DFT results

TiSiC2 (R3m)
functional: PET-OMat-S (machine-learned potential)
c44: 30.06 GPa
Poisson's ratio (Hill): 0.329

zinc-blende cadmium sulfide
functional: PBE
atomic volume: 26 Å³ per atom
experimental value: volume 24.81 Å³/atom (diffraction)

O3-NaRhO2, (0001) plane strained biaxially by -4.5%, remaining dimensions unchanged
functional: PET-OMat-S (machine-learned potential)
strain energy: 52.81 meV atom⁻¹
direction-averaged in-plane stress σip (positive for tension): -18.54 GPa

rock-salt magnesium selenide
functional: PET-OMat-S (machine-learned potential)
atomic volume: 21 Å³ per atom

cubic indium phosphide (F-43m), (111) in-plane biaxial strain of +2%
functional: GFN1-xTB (tight binding)
atomic volume: 27 Å³ per atom
experimental value: unstrained InP (F-43m): volume 25.41 Å³/atom (diffraction)

delafossite CuRhO2 (R-3m), -0.8% biaxial strain in the (0001) plane
functional: revTPSS
calculated Eg: 0.8 eV
experimental value: CuRhO2 (R-3m): optical gap 1.9 eV (roughly, at an unstated temperature, by diffuse reflectance, on a powder)

B2 ruthenium aluminide
functional: vdW-DF-cx
remark: without LO-TO splitting
maximum zone-center phonon frequency (no LO-TO splitting): 321 cm-1

InAl2N3 (I-4m2)
functional: PBEsol
B0: 177 GPa

GaAlAs2 (P3m1), +3.6% uniaxial strain along [0001], other dimensions held
functional: PBEsol
mean distance to the closest neighbouring atom: 2.480 angstrom
min. As–1NN distance: 2.476 angstrom
longest As bond length in the first coordination shell: 2.535 angstrom

zinc-blende cadmium telluride (F-43m), (001) in-plane biaxial strain of +0.5%
functional: Stillinger-Weber (force field)
atomic volume: 34 Å³ per atom
experimental value: unstrained CdTe (F-43m): volume 34.01 Å³/atom (diffraction)

tetragonal PbTiO3 (P4mm), at 10 GPa
functional: PBEsol
remark: doubtful
conduction-band effective mass: 0.67 m_e

B1 barium sulfide
functional: PBEsol
atomic volume: 32 Å³ per atom
experimental value: volume 32.58 Å³/atom (diffraction)

antifluorite lithium sulfide (Fm-3m), under an applied pressure of 10 GPa
functional: WC
atomic volume: 13 Å³ per atom
experimental value: Li2S (Fm-3m) at ambient pressure: volume 15.62 Å³/atom (diffraction)

fluorite-type lutetium dihydride (Fm-3m), (001) plane strained biaxially by +2.25%, remaining dimensions unchanged
functional: PET-MAD-S 1.6 (machine-learned potential)
lowest zone-center optical phonon frequency (negative if imaginary): 999.9 cm-1

cubic perovskite potassium magnesium fluoride
functional: GW (G0W0 from PBE)
calculated Eg: 11.4 eV

SiSn (P-6m2)
functional: MS2
ΔEf: 0.2 eV per atom